DFT results

According to DFT-PBE, ordered Hg0.5Zn0.5S0.5Se0.5 (space group P3m1) (-1.5% biaxial strain in the (0001) plane) has a mean atomic volume of 25 Å³/atom.

According to DFT-r2SCAN, MoPtNiAl3 (space group Amm2) has a mean atomic volume of 14 Å³/atom.

At the DFT (LDA) level, MgCuO2 (space group P3m1) shows a magnetization M of 0.1 μB/atom.

At the DFT-r2SCAN level, CsH2PO4 (space group P21) shows a calculated band-gap energy of 5.7 eV.

At the DFT (LDA) level, MgF2 (space group Pa-3) shows a total energy with respect to the rutile-type structure of 41.62 meV/atom.

At the r2SCANh level, ordered Sr0.5Ca0.5Zr0.5Ti0.5O3 (space group P-42_1m) shows a calculated band-gap energy of 3.4 eV.

At the PBE+D3 level, Ag2In (space group Pmm2) (+2.4% biaxial strain in the (100) plane) shows a density of states within about 0.4 eV of the Fermi energy of 0.283 states/eV per atom and a mean in-plane stress σ∥ (positive = tensile) of 2.083 GPa.

According to DFT-PBEsol, paraelectric LiNbO3 (space group R-3c) (-1.5% biaxial strain in the (0001) plane) has a mean atomic volume of 10 Å³/atom. In the lab, unstrained LiNbO3 (R-3c) shows a volume of 10.29 Å³/atom (diffraction).